DFT results

Calculations on HfTi$_3$AlN$_3$ [P$\bar{3}$m1] (+3.6% uniaxial deformation along [0001]) with LDA yield a strain energy per atom of 14.03 meV atom⁻¹ and a σ (uniaxial, tension positive) of 11.01 GPa.
Calculations on InNbC2 [P63mc] (+2.4% biaxial strain in the (11-20) plane) with vdW-DF-C09 yield a hole effective mass m$_h$* harmonically averaged over directions of 1.635 m_e.
When unstrained YB2 (P6/mmm) is measured, the volume is 11.98 Å³/atom (diffraction). With r2SCAN, we obtain for AlB2-type YB$_2$ [P6/mmm] ((0001) biaxial strain, ε = -2%) a mean atomic volume of 12 Å3/atom.
Calculations on CoCuMo$_2$ [P4/mmm] (with the lattice vectors of CoCuAl$_2$) with LDA yield an electronic density of states near the Fermi level (within about 0.2 eV) of 1.380 states/eV per atom, a mean Fermi speed of 2.746 10⁵ m/s and a largest local magnetic moment (spin contribution) of 0.000 μB.
Experiment gives ZnSe (F-43m) a volume of 22.76 Å³/atom (diffraction). Calculations on zinc-blende ZnSe with Stillinger-Weber (force field) yield a mean atomic volume of 23 Å3/atom.
Calculations on HgZnS$_2$ [P3m1] (under biaxial strain of -3.6% in the (0001) plane, other dimensions fixed) with HSE06@PBE yield a calculated electronic band gap of 1.5 eV.
Calculations on Sn2GeSi [Cm] (+0.8% uniaxial strain along [100]) with PET-OMat-S (machine-learned potential) yield a mean atomic volume of 29 Å3/atom.
With GFN1-xTB (tight binding), we obtain for Al$_2$AsP [P$\bar{4}$m2] (-1% uniaxial deformation along [110]) a strain energy per atom of 0.387 meV atom⁻¹ and a σ (uniaxial, tension positive) of -0.576 GPa.
Calculations on beta-GaSe [P6$_3$/mmc] with rev-vdW-DF2 yield a single-crystal elastic constant C33 of 34.08 GPa, a single-crystal elastic constant C44 of 8.48 GPa and a ν$_H$ of 0.245.
With PBEsol+D3(BJ), we obtain for Na$_2$SrSnS$_4$ [I$\bar{4}$2m] (remark: doubtful: it includes the strain energy of another functional's geometry) an E$_{form}$ of -1.3 eV atom⁻¹.
With AM05, we obtain for GaBN2 [P-4m2] (remark: without LO-TO splitting) a highest Γ-point phonon frequency of 947 cm^-1.
Calculations on Cu$_6$SbAsS$_8$ [Pm] ((100) biaxial strain, ε = -1.2%) with PBE yield an electronic density of states near the Fermi level (within about 0.4 eV) of 0.292 states/eV per atom, a strain energy per atom of 2.633 meV atom⁻¹ and an avg. in-plane stress (+ = tension) of -1.724 GPa.